Computed values

Task: estimate the DFT (r2SCAN) result for zircon-type scandium phosphate in I41/amd, tetragonal.
Answer: V/N 10.5 Å3/atom
When ScPO4 (I41/amd) is measured, the volume is 10.50 Å³/atom (diffraction).

Task: estimate the MS0 result for SbNbO4 in Cmc21 (remark: doubtful: it includes the strain energy of another functional's geometry).
Answer: formation enthalpy -2.23 eV atom⁻¹

Q: What does GW (G0W0@PBEsol) give for ordered SnS0.25Se0.75 in Pm, monoclinic?
A: The calculated E_g is 0.84 eV.
When SnS0.25Se0.75 (alloy, Pnma) is measured, the band gap is 0.94 eV (300 K).

Task: estimate the hybrid DFT (HSE06) result for AuIn2 intermetallic in P63/mmc, hexagonal.
Answer: formation enthalpy -0.13 eV atom⁻¹
Experiment gives AuIn2 (Fm-3m) a formation enthalpy of -18 kcal/mol (298.15 K).